{"compound": "Janus SnSSe", "space_group": "P3m1", "system": "2D sheet, 1L", "method": "PET-MAD-S 1.6+D3(BJ) (machine-learned potential)", "cleavage energy [J/m2]": 0.30}
{"compound": "Bi2 Se1 Te2", "space_group": "R-3m", "system": "2D sheet, layer count 2", "method": "DFT (LDA)", "ionization energy [eV]": 5.33}
{"compound": "O2 Rh1 (110) surface", "space_group": "P42/mnm", "system": "12.7 Å thin film", "method": "DFT-PBEsol", "surface energy γ [J/m2]": 1.40}
{"compound": "Cl6 Cs1 K1 Sn1", "space_group": "F-43m", "method": "DFT-PBEsol", "bulk modulus [GPa]": 12}
{"compound": "Hf1 O8 Si2 Zr1", "space_group": "I-4m2", "method": "SevenNet-0 (machine-learned potential)", "V/N [Å^3/atom]": 11.2}
{"compound": "Hf1 S2", "system": "2D sheet", "method": "DFT-PBEsol", "electron affinity (EA) [eV]": 5.18}
{"compound": "As2 Te3", "space_group": "C2/m", "system": "2D sheet, 1L", "method": "PBE+D3(BJ)", "cleavage energy [J/m2]": 0.56}
{"compound": "InTiF4", "space_group": "P-43m", "system": "(110) surface, 7.2 Å film", "method": "DFT-r2SCAN", "electron affinity (EA) [eV]": 2.92}
{"compound": "Al1 Ga1 In1 O6 Sc1", "space_group": "R3", "system": "substitutional Pb on the Sc site, substitution level 1/4", "method": "DFT-r2SCAN", "substitution energy E_sub [eV]": 7.87}
{"compound": "NiFe", "space_group": "Pmmn", "system": "(100) surface, 6.3 Å film", "method": "MEAM (force field)", "surface energy γ [J/m2]": 2.21}
{"compound": "Fe2As", "space_group": "P4/nmm", "system": "(001) surface, 5.8 Å film", "method": "revPBE", "magnetic moment per atom [μB/atom]": 1.29}
{"compound": "O5 Ta2 (010) surface", "space_group": "Cmmm", "system": "19.5 Å thin film", "method": "LAK", "electron affinity (EA) [eV]": 4.36, "lab value": "O5 Ta2 (phase not stated): electron affinity = 3.3 eV"}
{"compound": "CuPt-ordered Ga2PAs (11-20) surface", "system": "5.9 Å thin film", "method": "HSE06@PBE", "electron affinity (EA) [eV]": 4.69}
{"compound": "Ge1 Si1 Sn1 (100) surface", "space_group": "C2/m", "system": "12.4 Å thick hydrogen-passivated film", "method": "DFT-PBEsol", "slab thickness between the outermost non-H nuclei [Å]": 10.23, "minimum interatomic distance excluding H atoms [Å]": 2.354}
{"compound": "Al1 Ga1 Sb2", "space_group": "P3m1", "system": "neutral Ga vacancy defect (site 2 of 3), supercell size: 36 atoms", "method": "DFT-PBEsol", "average displacement of first-nearest-neighbor atoms away from the defect site [Å]": -0.362, "max. displacement of host atoms [Å]": 0.400}
{"compound": "Na2PS3", "space_group": "C2/m", "system": "(110) surface, 16.7 Å film", "method": "DFT (LDA)", "electron affinity (EA) [eV]": 2.13}
{"compound": "rock-salt AlN", "method": "DFT-r2SCAN", "formation enthalpy [eV atom⁻¹]": -1.53, "lab value": "AlN (P63mc): formation enthalpy = -76.47 kcal/mol (single crystal, 298.15 K, direct nitridation calorimetry)"}
{"compound": "Ga4 In2 S5 Se1", "system": "2D sheet", "method": "DFT-r2SCAN", "remark": "doubtful", "ionization energy [eV]": 6.32}
{"compound": "InGaSeTe", "space_group": "P3m1", "method": "SevenNet-0+D3(BJ) (machine-learned potential)", "min. optical phonon freq. at Γ (imag. as negative) [cm⁻¹]": 13.16}
{"compound": "ZrSnO4", "space_group": "I41/a", "method": "MACE-MPA-0 (machine-learned potential)", "formation enthalpy [eV atom⁻¹]": -2.60}
{"compound": "Hf3 O8 Ti1", "space_group": "I-42m", "method": "DFT-PBEsol", "highest phonon frequency at q = 0 for the cell used in the calculation [cm⁻¹]": 736.9}
{"compound": "As3 Ga4 P1", "space_group": "P-43m", "method": "HSEsol", "calculated widest gap in the density of states around EF [eV]": 1.259, "calculated energy of the lowest unoccupied state relative to the highest occupied state [eV]": 1.259, "lab value": "As3 Ga4 P1 (alloy, F-43m): band gap = 1.72 eV (film, photoluminescence)"}
{"compound": "Ge2 N8 Si1 Sn1 Zn4", "space_group": "P1", "method": "DFT-PBE", "static dielectric constant κ": 11.5}
{"compound": "B1 Fe2", "space_group": "I4/mcm", "method": "DFT-PBEsol", "near-Fermi-level density of states (DOS, window half-width ≈ 0.4 eV) [states/eV per atom]": 0.867, "spin polarization ratio near the Fermi energy [%]": -6.25, "largest on-site spin moment [μ_B]": 1.651, "lab value": "ordered moment = 1.9 μB (tetragonal CuAl2-type, for Fe)"}
{"compound": "cubic perovskite BaSnO3", "system": "neutral Ba vacancy defect, 40-atom supercell, elemental reference states", "method": "rSCAN", "remark": "doubtful: it includes the strain energy of another functional's geometry", "E_form [eV]": 9.81}
{"compound": "Ga2 Ge1 Te4", "space_group": "R3m", "system": "2D sheet, layer count 2", "method": "rev-vdW-DF2", "remark": "doubtful: the k-mesh, or the interpolation on it, may be too coarse", "near-Fermi-level density of states (DOS, window half-width ≈ 0.2 eV) [states/eV per atom]": 0.246}
{"compound": "Ga2 S1 Se1", "space_group": "P-6m2", "method": "PBE+D3(BJ)", "V/N [Å^3/atom]": 23.2}
{"compound": "cubic double perovskite Ba2MgWO6", "system": "neutral H interstitial, supercell size: 30 atoms", "method": "DFT-PBE", "remark": "doubtful", "net spin magnetic moment per cell [μ_B]": 0.254, "largest on-site spin moment [μ_B]": 0.067}
{"compound": "Al3 Cu1 (111) surface", "space_group": "Pm-3m", "system": "6.8 Å thin film", "method": "DFT-PBE", "surface energy γ [J/m2]": 0.75}
{"compound": "B5N2P2As", "space_group": "Cm", "system": "neutral P-on-B antisite (site 3 of 5), 40-atom cell", "method": "DFT-PBE", "average displacement of first-nearest-neighbor atoms away from the defect site [Å]": 0.236, "max. displacement of host atoms [Å]": 0.471}
{"compound": "Ag4 Au1 Eu1", "space_group": "Cmmm", "method": "MACE-MPA-0 (machine-learned potential)", "transverse wave speed cT in a polycrystalline solid [km s⁻¹]": 1.621, "θD from elastic constants [K]": 193.0}
{"compound": "Al2O3", "space_group": "R-3", "system": "(11-20) surface, 4.8 Å film", "method": "HSE06@PBE", "electron affinity (EA) [eV]": 3.15, "lab value": "Al2O3 (phase not stated): electron affinity = 1.35 eV"}